Calculations on CaPdNiP2 (I-4m2) (+2.4% uniaxial strain along [001]) with r2SCAN yield a lattice constant a of 3.993 Å, a lattice constant c of 9.760 Å, a density of 5.700 g/cm³, a mean distance to the nearest neighbour of 2.466 Å, a shortest distance from P to its first shell of neighbours of 2.257 Å and a longest distance from P to its first shell of neighbours of 2.389 Å.
Calculations on MgCdSe2 (Pmn21) with HSE06 yield a lattice constant a of 3.926 Å, a lattice constant b of 8.098 Å, a lattice constant c of 6.438 Å, a density of 4.781 g/cm³ and a mean distance to the nearest neighbour of 2.587 Å.
With r2SCAN, we obtain for Cd1 S2 Zn1 (P3m1, no. 156) (-1% isotropic strain within the (0001) plane) a lattice constant a of 3.925 Å, a lattice constant c of 6.631 Å, a density of 4.540 g/cm³, a mean distance to the nearest neighbour of 2.379 Å, a shortest distance from Zn to its first shell of neighbours of 2.318 Å and a longest distance from Zn to its first shell of neighbours of 2.382 Å.
With r2SCAN, we obtain for Ba3 In1 O1 (Pm-3m, no. 221) a lattice constant a of 5.501 Å, a density of 5.415 g/cm³ and a mean distance to the nearest neighbour of 2.978 Å.
In the lab, Ge (P63/mmc) shows a = 3.99, c = 13.107 Å (4-layer polytype, powder X-ray diffraction refinement). In the lab, Ge (diamond type, Fd-3m) shows a density of 5.35 g/cm³. With HSE06, we obtain for 4H-Ge (P6<sub>3</sub>/mmc, no. 194) a lattice constant a of 4.012 Å, a lattice constant c of 13.16 Å, a density of 5.258 g/cm³, a mean distance to the nearest neighbour of 2.457 Å, a shortest distance from Ge to its first shell of neighbours of 2.456 Å and a longest distance from Ge to its first shell of neighbours of 2.478 Å.
When Ga2S3 (P61) is measured, a = 6.385, c = 18.04 Å (diffraction structure determination). When Ga2S3 (α, monoclinic, Cc) is measured, the density is 3.74 g/cm³. Calculations on hexagonal Ga2S3 (P61) with PBEsol yield a lattice constant a of 6.407 Å, a lattice constant c of 18.02 Å, a density of 3.666 g/cm³ and a longest distance from Ga to its first shell of neighbours of 2.330 Å.
Experiment gives Cu2ZnSiTe4 (stannite, I-42m) at ambient pressure a = 5.972, c = 11.797 Å (300 K) and a density of 5.77 g/cm³ (300 K, X-ray). Calculations on stannite Cu<sub>2</sub>ZnSiTe<sub>4</sub> (I-42m, no. 121) (pressurized to 6 GPa) with HSE06 yield a lattice constant a of 5.820 Å, a lattice constant c of 11.61 Å, a density of 6.171 g/cm³, a mean distance to the nearest neighbour of 2.503 Å, a shortest distance from Si to its first shell of neighbours of 2.487 Å and a longest distance from Si to its first shell of neighbours of 2.487 Å.
Calculations on O1 Zr2 (P-31m, no. 162) with r2SCAN yield a lattice constant a of 5.629 Å, a lattice constant c of 5.210 Å, a density of 6.914 g/cm³ and a mean distance to the nearest neighbour of 2.278 Å.
Calculations on Mg3 O7 Zn4 (R3m, no. 160) with r2SCAN yield a lattice constant a of 3.225 Å, a lattice constant c of 55.09 Å, a density of 4.481 g/cm³ and a mean distance to the nearest neighbour of 1.969 Å.
Calculations on Sr3Zn3BiAs2H3 (R3) (at 10 GPa) with HSE06 yield a lattice constant a of 7.249 Å, a lattice constant c of 13.53 Å, a density of 6.640 g/cm³, a mean distance to the nearest neighbour of 2.074 Å, a shortest distance from Sr to its first shell of neighbours of 2.415 Å and a longest distance from Sr to its first shell of neighbours of 2.457 Å.
With HSE06, we obtain for wolframite-type NiMoO<sub>4</sub> (under uniaxial strain of -2.4% in the [100] direction) (remark: not the ground state) a lattice constant a of 4.493 Å, a lattice constant b of 5.742 Å, a lattice constant c of 4.875 Å, a density of 5.773 g/cm³, a mean distance to the nearest neighbour of 1.845 Å and a shortest distance from O to its first shell of neighbours of 1.768 Å.
In the lab, unstrained MoNi4 (tetragonal, I4/m) shows a = 5.724, c = 3.564 Å (X-ray diffraction). With r2SCAN, we obtain for beta-MoNi<sub>4</sub> (-1.5% isotropic strain within the (001) plane) a lattice constant a of 5.586 Å, a lattice constant c of 3.588 Å, a density of 9.809 g/cm³, a mean distance to the nearest neighbour of 2.484 Å, a shortest distance from Mo to its first shell of neighbours of 2.501 Å and a longest distance from Mo to its first shell of neighbours of 2.521 Å.